DFT results

VW3 [P4/mmm]
functional: r2SCAN meta-GGA
calculated E_gap: 0.00 eV

monoclinic ordered Cs0.5Rb2.5AuBr2 [C2/m]
functional: DSH+SOC
calculated E_gap: 4.76 eV

SnPb3Ge4 [P3m1]
functional: DFT-LDA
calculated E_gap: 0.00 eV

Al5SbAs4 [Immm]
functional: DFT (PBEsol)
calculated E_gap: 0.00 eV

o-hafnium oxide [Pca21], +1% biaxial strain in the (100) plane
functional: r2SCAN meta-GGA
calculated E_gap: 4.87 eV
observed: unstrained HfO2 (phase not stated): band gap = 5.78 eV

orthorhombic B4MgSc [Pmmm], 1 + 1 superlattice
functional: HSE06 hybrid DFT
calculated E_gap: 0.00 eV

zircon-type scandium vanadate [I41/amd], at 2 GPa
functional: HSE06 hybrid DFT
calculated E_gap: 4.27 eV
observed: ScVO4 (I41/amd) at ambient pressure: optical gap = 3.49 eV (77 K, lowest band of the luminescence excitation spectrum)

β-MoB [Cmcm], +1.2% biaxial strain in the (100) plane
functional: HSEsol
calculated E_gap: 0.00 eV
observed: unstrained MoB (β, Cmcm): band gap = 0 eV (metallic, no gap)

tetragonal AgAuInSn [I-4m2]
functional: r²SCAN+rVV10
calculated E_gap: 0.00 eV

HfMo3Zr2C2N4 [Amm2]
functional: HSE06 hybrid DFT
calculated E_gap: 0.00 eV

monoclinic BrCaNSr [P2/m]
functional: HSE06@PBE
calculated E_gap: 3.24 eV

cubic SrZrF6 (strontium hexafluorozirconate) [Fm-3m]
functional: evGW0@r²SCAN
calculated E_gap: 11.42 eV

orthorhombic Mo3Nb2Ta [Amm2]
functional: DFT (PBEsol)
calculated E_gap: 0.00 eV

tetragonal GaInS4Sr [P4/nbm]
functional: DFT (PBEsol)
calculated E_gap: 2.17 eV

tetragonal ordered In0.4Al0.6P0.2As0.8 [I-4m2], at 8 GPa
functional: r²SCAN+D3(BJ)
calculated E_gap: 1.53 eV

tetragonal Ga2O4ScSe2Y [I4mm]
functional: evGW@r²SCAN
calculated E_gap: 3.15 eV